Calculated properties

When monoclinic SbAsTeSe2 (space group Cm) is calculated with r2SCAN+D3(BJ), the V/N is 27.9 Å³/atom. When tetragonal Cs2Sr2PBi (space group P4mm) (-1.5% biaxial strain parallel to (100)) is calculated with mBEEF, the V/N is 44.2 Å³/atom. When Sr2SiF8 (space group C2/m) is calculated with SevenNet-l3i5 (machine-learned potential), the V/N is 14.8 Å³/atom. We ran PBEsol on Sc3In2Ga (space group P4/mmm) and found that its V/N is 20.4 Å³/atom. When tetragonal GaAl6BN8 (space group P-4m2) (+2% biaxial strain parallel to (001)) is calculated with PET-OMat-S (machine-learned potential), the V/N is 10.3 Å³/atom. We ran PBEsol on monoclinic AlInF4 (space group C2/c) and found that its V/N is 13.5 Å³/atom. We ran PBEsol on tetragonal IrO2 (space group P42/mnm) (ε_[100] = +2%, uniaxial) and found that its V/N is 10.5 Å³/atom. When unstrained IrO2 (P42/mnm) is measured, the volume is 10.68 Å³/atom (diffraction). We ran r2SCAN on tetragonal LuCo2Ge2 (space group I4/mmm) and found that its V/N is 15.0 Å³/atom. We ran rVV10 on monoclinic Au2Al2SeS3 (space group Pm) and found that its V/N is 23.7 Å³/atom. We ran HSE03 on trigonal Hf3TiC2Ge2 (space group P3m1) and found that its V/N is 15.2 Å³/atom. When CaZnAl (space group C2/m) is calculated with N12, the V/N is 20.8 Å³/atom. We ran r2SCAN+rVV10 on orthorhombic BaSrPt2Ni2 (space group Imm2) and found that its V/N is 18.6 Å³/atom. We ran HSE06 on rhombohedral SrNiMnZn (space group R3m) and found that its V/N is 22.7 Å³/atom. We ran WC on cubic BaPbO3 and found that its V/N is 16.1 Å³/atom. Experiment gives BaPbO3 (C2/m) a volume of 15.47 Å³/atom (diffraction). We ran HSE06 on trigonal CsRb2Cl3 (space group P-3m1) and found that its V/N is 39.0 Å³/atom. We ran LDA on rhombohedral In2NP (space group R3m) and found that its V/N is 19.7 Å³/atom.